DFT results

SnCu₂S₃ (space group Cm, no. 8) by SevenNet-l3i5 (machine-learned potential) → volume 21 Å^3/atom [measured: SnCu2S3 (Cc): volume 20.06 Å³/atom (293 K, diffraction)]
MoWSiN (space group Pmm2, no. 25) by revPBE → DOS within ~0.2 eV of EF 0.436 states/eV per atom, Fermi velocity averaged over the Fermi surface 3.632 10⁵ m/s
SnLi₂Cu (space group Fm3̄m, no. 225) by PBE → lowest Γ-point phonon frequency excluding acoustic modes (imaginary reported as negative) 73.39 cm⁻¹
WN (space group Fm3̄m, no. 225) by WC → computed band gap Eg 0.0 eV
ordered TiGaSn₀.₅Ge₀.₅ (space group P4mm, no. 99), [110] axis strained uniaxially by -0.5% by SevenNet-l3i5 (machine-learned potential) → volume 18 Å^3/atom
CaMnN2 (space group P63/mmc), +1% biaxial strain in the (11-20) plane by PBE → εzz (z normal to the (112̄0) plane) -0.530 %
SiWO5 (space group Pm) by PBEsol → electron effective mass 2.30 m0
Cd₂BaP₂ (space group P3̄m1, no. 164), (0001) biaxial strain, ε = -0.8% by PBE → εzz (z normal to the (0001) plane) 0.511 %